Simulation summary

In3Cr2NiO6 (C2/m) by PBEsol (remark: not the ground state) -> density of states within about 0.4 eV of the Fermi level 0.478 states/eV per atom, spin polarisation near the Fermi level 84.08 %, shear modulus (Hill average) 59.80 GPa, Young's modulus (Hill average) 158.1 GPa, highest zone-centre vibration of the computed cell 558.7 cm⁻¹, largest spin moment on one atom 2.306 μB
Sr2ZnAlIn2 (P1) by r²SCAN -> density of states within about 0.4 eV of the Fermi level 0.358 states/eV per atom, highest zone-centre vibration of the computed cell 241.5 cm⁻¹
Ti2C (Fd-3m) by PBEsol -> density of states within about 0.4 eV of the Fermi level 0.521 states/eV per atom
Nb4Rh4SbP3 (P-43m) by PBEsol (remark: doubtful: two programs disagree under PBEsol) -> density of states within about 0.4 eV of the Fermi level 0.867 states/eV per atom
TaIrNiAl (R3m) by r²SCAN -> density of states within about 0.4 eV of the Fermi level 0.652 states/eV per atom, highest zone-centre vibration of the computed cell 321.8 cm⁻¹
MnCdZnO3 (P-3m1), on the lattice of MgCdZnO3 by PBEsol+SOC -> density of states within about 0.4 eV of the Fermi level 0.250 states/eV per atom, largest spin moment on one atom 4.372 μB, largest orbital moment on one atom, in size 0.001 μB
TaZr2C3 (P4/nmm) by LDA -> density of states within about 0.4 eV of the Fermi level 0.242 states/eV per atom
spinel MgV2O4, -0.8% uniaxial strain along [001] by MS-B86bl (remark: not the ground state) -> density of states within about 0.4 eV of the Fermi level 0.489 states/eV per atom, spin polarisation near the Fermi level 99.36 %, largest spin moment on one atom 1.860 μB [expt.: MgV2O4 (Fd-3m): ordered moment = 0.47 μB (for V, the component along c, at a low temperature, by neutron diffraction, on a single crystal)]
La2CoNi5Cu4 (Cmmm) by r²SCAN (remark: doubtful: the average over energy may be far from the value at the Fermi level itself, and can even change the other way) -> density of states within about 0.4 eV of the Fermi level 0.589 states/eV per atom
Ti6Al3CN2 (C2/m) by PBEsol -> density of states within about 0.4 eV of the Fermi level 0.481 states/eV per atom, shear modulus (Hill average) 100.8 GPa, Young's modulus (Hill average) 247.8 GPa, Poisson's ratio (Hill average) 0.229, longitudinal speed of sound in a polycrystal 8.182 km/s, transverse speed of sound in a polycrystal 4.851 km/s
Sn5PbC4Ge2 (P1) by rev-vdW-DF2 -> density of states within about 0.4 eV of the Fermi level 0.107 states/eV per atom
Nb10MnRe (I4/mmm) by PBEsol -> density of states within about 0.4 eV of the Fermi level 0.945 states/eV per atom, shear modulus (Hill average) 59.56 GPa, Young's modulus (Hill average) 162.8 GPa, highest zone-centre vibration of the computed cell 252.2 cm⁻¹, energy of mixing from Nb5Mn and Nb5Re in the P4/mmm structure 3.468 meV/atom, Poisson's ratio (Hill average) 0.367
La3FeNiAu2 (Cm) by HSE06 (remark: not the ground state) -> density of states within about 0.4 eV of the Fermi level 0.608 states/eV per atom, spin polarisation near the Fermi level -6.18 %, largest spin moment on one atom 3.084 μB
TaMoRu2Au2 (Amm2) by LDA -> density of states within about 0.4 eV of the Fermi level 0.707 states/eV per atom
In5N2PSbAs (Cm) by HSE06 -> density of states within about 0.4 eV of the Fermi level 0.058 states/eV per atom, energy of mixing from In5N2PAs2 and In5N2PSb2 in the Imm2 structure 2.134 meV/atom
Ti2WMoS2Se6 (Pmm2) by HSE06+D3(BJ) -> density of states within about 0.4 eV of the Fermi level 0.273 states/eV per atom
TaNb2N3 (P63/mmc) by HISS -> density of states within about 0.4 eV of the Fermi level 0.137 states/eV per atom
ZnAu (R-3m), 2 + 2 superlattice by r2SCAN-L -> density of states within about 0.4 eV of the Fermi level 0.294 states/eV per atom
Ni2MnCu (C2/c) by HSE06 (remark: not the ground state) -> density of states within about 0.4 eV of the Fermi level 0.333 states/eV per atom, spin polarisation near the Fermi level -30.52 %, highest zone-centre vibration of the computed cell 321.6 cm⁻¹, largest spin moment on one atom 4.160 μB
Ca3Fe2CuO6 (C2/m) by PBEsol+SOC -> density of states within about 0.4 eV of the Fermi level 0.431 states/eV per atom, largest spin moment on one atom 2.871 μB, largest orbital moment on one atom, in size 0.106 μB
SnPbSi2Te6 (P312) by HSEsol -> density of states within about 0.4 eV of the Fermi level 0.236 states/eV per atom
VCrW (Fmm2) by WC -> density of states within about 0.4 eV of the Fermi level 0.592 states/eV per atom
InSbSe2Te (Cm) by rVV10 -> density of states within about 0.4 eV of the Fermi level 0.104 states/eV per atom
MoTeS4 (P2/m) by LDA -> density of states within about 0.4 eV of the Fermi level 0.693 states/eV per atom, largest spin moment on one atom 0.000 μB